Mn2FeGa3 (Cmce) by DFT-r2SCAN → largest site-resolved magnetic moment 3.40 μ_B, saturation magnetization 0.00 T, absolute spin polarisation at the Fermi level 0.00 %, E(lowest non-FM order) − E(FM) -79 meV per magnetic atom
rhombohedral Ga2Ta5C3 (R-3m) by Ziman's formula (on r²SCAN's electron-phonon coupling, with PBEsol's spin-orbit correction) → (1/ρ)(dρ/dT) of the phonon-limited resistivity at 300 K in r2SCAN with any SOC correction 0.395 % per K
orthorhombic ZnCu2GeS4, temperature: 600, bands: hse06, carriers: holes, doping: 19 by r²SCAN's bands fitted to HSE06's (with spin-orbit coupling) → input bandgap (HSE06+SOC) 1.77 eV
CoAl6 (Cmcm) by OFR2 → net magnetic moment μ 0.00 μ_B/atom
triclinic CdLiBO3 (P-1) by rev-vdW-DF2 → V/N 11.1 A^3/atom [experimental value: volume 10.99 Å³/atom (diffraction)]
monoclinic Sn4TiHf3O12 (Pm) by r²SCANh → calculated electronic band gap Eg with SOC included 3.30 eV, density 7.48 g/cm3, energy relative to competing phases 154 meV/atom
hexagonal HfK2O3 (P6_3/mcm) by DFT-HSE06 → HSE06 BTE lattice thermal conductivity κL in the best-conducting direction at 300 K 6.29 W/mK
orthorhombic Ga2InLa2 (Cmmm) by r²SCAN with the coupling to phonons → Sommerfeld coefficient γ (r2SCAN, SOC-corrected where applicable) 9.67 mJ/(mol K²)
orthorhombic Sn3InY2 (Cmmm) by DFT-r2SCAN → root-mean-square Fermi speed ⟨v_F²⟩^(1/2) 7.77 10⁵ m/s, Drude plasma frequency for E ∥ a 4.65 eV, b-axis plasma frequency 5.64 eV, ħω_p,c 4.91 eV
rhombohedral AlRh4Sc3 (R-3m) by phonons alone in r²SCAN, at 300 K → electron MFP at 300 K (r²SCAN, incl. SOC correction if any) 32.5 nm, intrinsic (phonon-limited) resistivity ρ at 300 K 12.17 micro-ohm cm
tetragonal RuSr2N2 (I4/mmm) by DFT-r2SCAN → compression modulus 73 GPa
tetragonal LaOI (P4/nmm) by r²SCAN+rVV10 → aa component of the lattice thermal conductivity tensor at 300 K (BTE with r2SCAN force constants) 8.52 W/mK, component of the lattice thermal conductivity tensor along b at 300 K (DFT-r2SCAN, BTE) 8.52 W/mK, lattice contribution to the c-axis thermal conductivity at 300 K from Boltzmann transport theory at the r2SCAN level 1.15 W/mK, phonon mean free path at which the normalized cumulative κL reaches 0.5 (BTE with r2SCAN, T = 300 K) 32.4 nm, lattice contribution to the thermal conductivity at 300 K (directional average, single isotope per element, r2SCAN + BTE) 6.06 W/mK, four-phonon contribution to the total scattering rate of heat-carrying phonons at 300 K (dispersion-corrected r2SCAN) 9.5 %
zincblende TlP by DFT-HSE06 → calculated band-gap energy 0.00 eV
La2O2Te (I4/mmm), (001) surface by DFT-r2SCAN (remark: may be polar) → surface formation energy 1.62 J/m²
V6MnSi (Pm-3) by DFT-r2SCAN → formation energy from the elements -0.29 eV per atom
rhombohedral PbCsF3 by DFT-r2SCAN → formation energy from the elements -2.71 eV per atom
orthorhombic BaSi6N8 (Imm2) by DFT-HSE06 → calculated band-gap energy 4.52 eV
triclinic V2Ca2O7 (P-1) by DFT-r2SCAN → density 3.38 g/cm3, energy relative to competing phases -45 meV/atom, cohesive energy of the solid 6.04 eV per atom
rhombohedral Hf3YN4 (01-18) (R-3m) by DFT-r2SCAN → workfunction 1.86 eV
Cu8As (I4/mmm), (112) surface by DFT-r2SCAN → workfunction 4.64 eV
rhombohedral PtBaLi2 (R3m) by r²SCAN, from the Fermi surface → average plasma frequency ωp 2.05 eV
CuIn3Se5 (P1) by HSE06+D3 → net magnetic moment μ 0.00 μ_B/atom
LaPtAu2 (C2/c), (11-1) surface by DFT-r2SCAN → surface formation energy 1.03 J/m²
GdMoO4F (P21/c) by r²SCAN+U → V/N 14.5 A^3/atom